We ran r2SCAN+rVV10 on a sheet of Hf2ZrSe4Te2 [C2/m] (2 layers) and found that its work function Φ is 5.07 eV.
We ran DFT-PBEsol on P$_\text{As}$[0] (site 1 of 2) in Ga$_3$PAs$_2$ [P3m1, #156] (-0.75% equibiaxial strain in (0001) ∥ cubic {111}, supercell size: 24 atoms, pure elemental reservoirs) (remark: doubtful: it includes the strain energy of another functional's geometry) and found that its E$_{form}$ is -0.10 eV.
We ran MS2 on the (11-20) surface of CuPt-ordered GaAlAs2 [R3m] (8.0 Å film) and found that its electron affinity (EA) is 4.16 eV.
We ran PET-OMat-S (machine-learned potential) on In$_5$GaAs$_6$ [Cm, #8] and found that its E$_f$ is -0.24 eV per atom.
When the (100) surface plane of Co$_2$NiSi$_6$ [I4/mmm, #139] (d$_{slab}$ = 5.6 Å) is calculated with DFT (LDA) (remark: doubtful: it includes the strain energy of another functional's geometry), the specific surface energy is 2.02 J/m^2.
We ran DFT-PBE on the (001) surface of baddeleyite-type NbNO [P21/c] (5.1 Å film) and found that its calculated lowest direct bandgap is 1.689 eV. As measured, NbNO (P21/c) has a band gap of 2.1 eV (film).
When the (110) surface plane of L21 NbRu$_2$Al (d$_{slab}$ = 4.3 Å) is calculated with DFT-r2SCAN, the average nearest-neighbour interatomic distance is 2.527 Å, the film thickness (nucleus to nucleus) is 2.245 Å and the shortest interatomic contact is 2.492 Å.
When Sn substituting for P in cristobalite-type BPO4 [I-4] (1 in 5) is calculated with optB88-vdW, the cell spin magnetic moment is 1 μB and the largest on-site spin moment is 0.166 μB.